DFT results

- strontium orthostannate (Cmce): DD-RSH-CAM calculated widest band gap in the vicinity of the Fermi level 6.211 eV, calculated E_LUMO − E_HOMO 6.211 eV [measured: optical gap = 4.6 eV (roughly, at an unstated temperature, by optical absorption)]
- ScZn2Ga2 (I4/mmm), Al_{Ga}, 1 out of 10: PET-OMAD-S (machine-learned potential) substitution energy E_sub 0.33 eV
- Mo4S3Se2Te3 (Pm), neutral Vac_{Mo} (next to 4 S and 2 Te), supercell size: 24 atoms: r2SCAN+rVV10 average displacement of first-nearest-neighbor atoms away from the defect site 0.042 angstrom, maximum change in position of a host atom 0.636 angstrom
- SrPt4Sb6 (C2/c): hybrid DFT (HSE06) (remark: doubtful: the gap is so narrow that the bands may be crossed or inverted) calculated electronic band gap 0.13 eV
- ordered WS1.5Te0.5, Bi_{W} (next to 5 S and 1 Te) in a sheet, 1 out of 12: DFT-PBEsol (remark: doubtful: the moment doesn't fit the electron count, so bands are partly filled on this k-mesh) net spin magnetic moment per cell 0.502 μB, largest local magnetic moment (spin contribution) 0.087 μB
- Rh3Cu (I4/mmm), neutral Cu vacancy, 32-atom cell: DFT-PBEsol electronic DOS in a window of about ±0.4 eV centered on the Fermi energy 1.218 states/eV per atom
- Zr3Pd2In (P4/mmm), Cd_{In}, 1 out of 4: HISS (remark: doubtful: it relaxed to a cell whose proportions differ from the given one's by over 8%) electronic DOS in a window of about ±0.4 eV centered on the Fermi energy 0.658 states/eV per atom
- Ta4Mo, (001) film, about 8 Å thick ({100} on the underlying cubic axes), with V for the outermost Ta: TM work function 3.58 eV